First-principles data

r2SCAN meta-GGA gives CaAgP3O9 (space group P-1) an atomic volume of 12.7 Å³/atom.
r2SCAN meta-GGA gives Ba₃ScNp₂O₉ (space group Cm) an atomic volume of 16.0 Å³/atom.
r2SCAN meta-GGA gives Y₃MgAgAu₂Al₂ (space group Amm2) an atomic volume of 21.6 Å³/atom.
r2SCAN meta-GGA gives AgCoSe₂ (space group C2/m) an atomic volume of 20.1 Å³/atom.
r2SCAN meta-GGA gives CaY₂Ni₉ (space group R3̄m) an atomic volume of 14.2 Å³/atom.
r²SCAN+rVV10 predicts that C₂₀H₁₄F₄O₄ (space group P1̄) has an atomic volume of 9.5 Å³/atom. When it is measured, the volume is 10.13 Å³/atom (203 K, diffraction).
r2SCAN meta-GGA predicts that CeAcVN₄ (space group Cmcm) has an atomic volume of 13.9 Å³/atom.
r²SCAN+rVV10 gives Tl₃Np₃GeS₈ (space group R3̄m) an atomic volume of 27.4 Å³/atom.
r²SCAN+rVV10 gives NiMnSnSe₃ (space group P2₁/m) an atomic volume of 21.9 Å³/atom.
r2SCAN meta-GGA predicts that Na₂MnN₂ (space group Ibam) has an atomic volume of 13.0 Å³/atom.
r²SCAN+rVV10 predicts that Sn₃Se₂I₂ (space group C2/m) has an atomic volume of 34.2 Å³/atom.
r²SCAN+U+rVV10 gives PbVOBr₄ (space group C2) an atomic volume of 24.9 Å³/atom.
r2SCAN meta-GGA gives Sc₃Rh₂ (space group P4/mmm) an atomic volume of 18.2 Å³/atom.
r2SCAN meta-GGA gives La₂₃Mg₄Rh₇ (space group P6₃mc) an atomic volume of 30.7 Å³/atom.
r²SCAN+rVV10 predicts that C₁₈H₁₃BrN₂O₂ (space group Pc) has an atomic volume of 9.9 Å³/atom.
r2SCAN meta-GGA predicts that CoIrCuSi (space group F4̄3m) has an atomic volume of 11.9 Å³/atom.
r2SCAN meta-GGA gives AuIn₅ (space group C2/m) an atomic volume of 25.1 Å³/atom.
r2SCAN meta-GGA predicts that La3Fe4Si4 (space group I-43m) has an atomic volume of 18.9 Å³/atom.
r²SCAN+rVV10 predicts that Tl₄GeSe₄ (space group C2/c) has an atomic volume of 29.2 Å³/atom.
r2SCAN meta-GGA predicts that K2W(O2)4 (space group R-3c) has an atomic volume of 14.9 Å³/atom. In experiments on it, the volume is 14.92 Å³/atom (diffraction).
r²SCAN+rVV10 gives Co(ClO₄)₂ (space group R3̄) an atomic volume of 12.5 Å³/atom.
r2SCAN meta-GGA gives Ba₃Sn₂Ge₂ (space group Immm) an atomic volume of 34.6 Å³/atom.
r2SCAN meta-GGA gives LaAg2Al2 (space group P4/nmm) an atomic volume of 21.4 Å³/atom.
r²SCAN+rVV10 gives Rb₂MgAt₄ (space group I4/mmm) an atomic volume of 46.5 Å³/atom.